Computed values

We ran GGA-PBEsol on InGaAs2 (indium gallium arsenide) in No. 8 (-3% biaxial strain in the (001) plane) and found that its mean in-plane stress, positive in tension is -3.952 GPa. We ran PBE+D3(BJ) on CsRbCl2 (cesium rubidium chloride) in No. 123 and found that its shear modulus (Hill average) is 10.84 GPa, its Young's modulus (Hill average) is 27.12 GPa, its elastic constant C11 is 31.79 GPa, its elastic constant C12 is 15.22 GPa and its elastic constant C13 is 7.45 GPa. When CuAu-ordered Ga2SbAs in P-4m2 (-1.6% biaxial strain in the (110) plane) is calculated with GGA-PBE, the lowest optical phonon at the zone centre (negative if imaginary) is 57.68 cm⁻¹. When Cd3HgSe2Te2 in No. 25 (-3% biaxial strain in the (001) plane) is calculated with GGA-PBE, the energy relative to the unstrained cell is 7.565 meV/atom and the mean in-plane stress, positive in tension is -1.237 GPa. When W3Mn20C6 in Fm-3m is calculated with GGA-PBE, the formation energy is -0.1 eV per atom. When delafossite InCuO2 in No. 166 is calculated with WC, the volume is 14 Å³ per atom. Experiment gives it a volume of 13.60 Å³/atom (diffraction). When In3GaN3Sb in Pm is calculated with PET-OMAD-S (machine-learned potential) (remark: without LO-TO splitting), the highest zone-center phonon frequency is 613 cm⁻¹. We ran rev-vdW-DF2 on CdPbAsCl in P3m1 and found that its volume is 27 Å³ per atom.